Calculated properties

formula  symmetry  case  method  result  measured
Rb3Mn2Cl7  I4/mmm, tetragonal  -  DFT (PBE)  lattice constant a 5.114 Å; lattice constant c 26.45 Å  a = 5.089, c = 26.146 Å (diffraction)
HfZrTi2O8  Cmm2, orthorhombic  substitutional Cl on the O site (Cl_O) (site 2 of 4), 1 in 16  DFT (LDA)  lattice constant a 6.552 Å; lattice constant b 6.888 Å; lattice constant c 6.216 Å; mean distance from the doped site to its 3 nearest neighbours 2.445 Å; change in volume per atom 4.552 %  -
tetragonal BaO2  -  substitutional Sr on the Ba site (Sr_Ba), 1 in 8  DFT (PBE)  lattice constant a 3.804 Å; lattice constant c 6.912 Å; mean distance from the doped site to its 10 nearest neighbours 2.716 Å; change in volume per atom -1.698 %  -
AlB2-type TaB2  -  under +0.75% of biaxial strain in the (0001) plane  DFT (PBE)  lattice constant a 3.121 Å; lattice constant c 3.305 Å  unstrained TaB2 (C32, P6/mmm): a = 3.09, c = 3.28 Å
Hg2Mg2S3Se  P3m1, trigonal  substitutional Al on the Hg site (Al_Hg) (site 1 of 2), 12.5% Al  DFT (PBE)  lattice constant a 4.184 Å; lattice constant c 13.58 Å; mean distance from the doped site to its 4 nearest neighbours 2.315 Å; change in volume per atom -0.755 %  -
ThRu2Ge2  I4/mmm, tetragonal  substitutional Bi on the Ge site (Bi_Ge), 1 in 10  DFT (r2SCAN)  lattice constant a 4.311 Å; lattice constant c 10.08 Å; mean distance from the doped site to its 5 nearest neighbours 2.674 Å; change in volume per atom 2.747 %  -
A15 Nb3Pb  -  -  DFT (PBE)  lattice constant a 5.369 Å  a = 5.333 Å (diffraction)
B2 NiAl  Pm-3m, cubic  substitutional Li on the Ni site (Li_Ni), 1 in 16  DFT (PBE)  lattice constant a 2.899 Å; mean distance from the doped site to its 8 nearest neighbours 2.550 Å; change in volume per atom 0.686 %  -
fluorite-type PtIn2  -  substitutional Al on the In site (Al_In), 1 in 16  DFT (r2SCAN)  lattice constant a 6.383 Å; mean distance from the doped site to its 4 nearest neighbours 2.656 Å; change in volume per atom -1.302 %  -
LiFeO2  I41/amd, tetragonal  substitutional Zn on the Fe site (Zn_Fe), 1 in 8  DFT (PBEsol)  lattice constant a 3.993 Å; mean distance from the doped site to its 6 nearest neighbours 2.067 Å; change in volume per atom 0.719 %  -
Ti2NbN3  I4/mmm  Bi substituting for Nb, 1 in 5  DFT (r2SCAN)  lattice constant a 3.094 Å; lattice constant c 13.04 Å; mean distance from the doped site to its 6 nearest neighbours 2.312 Å; change in volume per atom 4.365 %  -
SrMgCuSb2  P3m1, trigonal  -  DFT (PBEsol)  lattice constant a 4.445 Å; lattice constant c 7.845 Å; density 5.183 g/cm³; mean distance to the nearest neighbour 2.842 Å; shortest distance between two atoms 2.719 Å  -
GaAl2PAs2  P3m1, trigonal  substitutional Te on the As site (Te_As) (next to 4 Al), 1 in 8  DFT (PBE)  lattice constant a 4.042 Å; lattice constant c 9.866 Å; mean distance from the doped site to its 4 nearest neighbours 2.704 Å; change in volume per atom 2.665 %  -
W2GeSi3  P2/m, monoclinic  -  DFT (r2SCAN)  lattice constant a 4.562 Å; lattice constant b 4.585 Å; lattice constant c 7.938 Å  -
Ga2AsSb  -  (11-20) film, about 8 Å thick ({110} on the underlying cubic axes)  DFT (PBEsol)  lattice constant a 7.216 Å; lattice constant b 7.223 Å; mean distance to the nearest neighbour 2.491 Å; height between the outermost atoms 7.177 Å  -
RhIrO4  Pmn21  N substituting for O (next to 3 Rh), 6.25% N  DFT (PBEsol)  lattice constant a 3.121 Å; lattice constant b 8.957 Å; lattice constant c 4.486 Å; mean distance from the doped site to its 3 nearest neighbours 1.897 Å; change in volume per atom 0.161 %  -